Calculated properties

crystal, symmetry, case, theory, remark, calculated band gap [eV], lab value
Sr2Pb3O8, "P63mc, hexagonal", -, HSE06, -, 2.25, -
Cs4Re6S13, "C2/c, monoclinic", -, G0W0 with spin-orbit coupling, -, 2.52, -
InAlP2, P-4m2, -, an optimally tuned hybrid with spin-orbit coupling, -, 2.38, "Al0.5In0.5P (alloy, F-43m): smallest direct gap 2.69 eV (film, 5 K)"
Pb2Bi2Se5, "P-3m1, trigonal", -, HSE06, -, 0.81, -
GeAsSe, "Pnna, orthorhombic", start: r²SCAN, GW (G₀W₀@r²SCAN), -, 2.25, -
InAsS4, I-4, -, r²SCAN+rVV10, -, 2.13, -
K3GaF6, Fm-3m, -, r²SCAN+rVV10, -, 6.98, -
α-boron trioxide, "P3121, trigonal", -, HSE06, -, 8.47, "band gap 9.0 eV (α, hexagonal)"
In8SiO14, "Pmc21, orthorhombic", -, HSE06, -, 2.57, -
Co9Ge4H2, "Fmm2, orthorhombic", -, r2SCAN, -, 0.00, -
Mg6Ge2Si, "Immm, orthorhombic", -, an optimally tuned hybrid with spin-orbit coupling, -, 0.51, -
NaTbO2, I41/amd, -, r2SCAN, 4f levels left out, 4.73, -
Cu5Ge2, "Cmcm, orthorhombic", -, r2SCAN, -, 0.00, -
cadmium orthosilicate (Cd2SiO4), "Pnma, orthorhombic", -, HSE06, -, 3.42, -
cerium disilicate (Ce2Si2O7), "P21/c, monoclinic", -, HSE06, -, 4.35, -
HfTiO4, P2/c, no spin, r²SCAN+U, -, 3.79, "HfTiO4 (orthorhombic, Pbcn): optical gap 3.42 eV (film, annealed, indirect allowed transition, XPS Hf:Ti 0.38:0.62, optical absorption)"
Ag2GeTe3, Cmc21, -, HSE06+D3, -, 0.85, Ag2GeTe3 (phase not stated): band gap 0.25 eV (existence of the compound disputed)
K3SmO3, "Imma, orthorhombic", -, HSE06, 4f levels left out, 2.59, -
half-Heusler NdPdBi, -, -, DD-r²SCANH, 4f levels left out, 0.38, -
Mn4RuAl5, "Pmmm, orthorhombic", -, r2SCAN, -, 0.00, -
AgMg2AlS4, "I-42m, tetragonal", -, HSE06+D3, -, 3.69, -
CuGa3P2Se2, P-4m2, -, HSE06, -, 1.55, -
YBO2Se, Cmc21, -, r²SCAN+rVV10, -, 2.71, band gap 3.45 eV (optical)
Cu2CdSiTe2Se2, "Fmm2, orthorhombic", -, HSE06, -, 1.16, -